First-principles data

In4Co2Mn (P4/mmm, no. 123) / DFT (r2SCAN) / shear modulus 52 GPa / Young's modulus E 129 GPa
Ni5Cs6F16 (Cmce, no. 64) / DFT (r2SCAN) / shear modulus 16 GPa / Young's modulus E 41 GPa
wurtz-stannite HgAg2GeS4 (Pmn21, no. 31) / r2SCAN+rVV10 / shear modulus 14 GPa / Young's modulus E 39 GPa
MgAg2SiTe4 (I-4, no. 82) / r2SCAN+rVV10 / shear modulus 14 GPa / Young's modulus E 37 GPa
Li2Pt3Ge (P4332) / DFT (r2SCAN) / shear modulus 52 GPa / Young's modulus E 137 GPa
LaZnGa3 (I4mm) / DFT (r2SCAN) / shear modulus 39 GPa / Young's modulus E 100 GPa
Ni3B (Pnma, no. 62) / DFT (r2SCAN) / shear modulus 90 GPa / Young's modulus E 241 GPa
SrP8 (P-1, no. 2) / DFT (r2SCAN) / shear modulus 26 GPa / Young's modulus E 64 GPa
Ti2MoPb (P4/mmm) / DFT (r2SCAN) / shear modulus 57 GPa / Young's modulus E 149 GPa
Ga3PSe3 (Pmn21, no. 31) / r2SCAN+rVV10 / shear modulus 30 GPa / Young's modulus E 75 GPa
spinel Ge3N4 / DFT (r2SCAN) / shear modulus 182 GPa / Young's modulus E 438 GPa; vs experiment: shear modulus 188 GPa (laser ultrasonics)
Ru3TaSc3 (R3m, no. 160) / DFT (r2SCAN) / shear modulus 50 GPa / Young's modulus E 136 GPa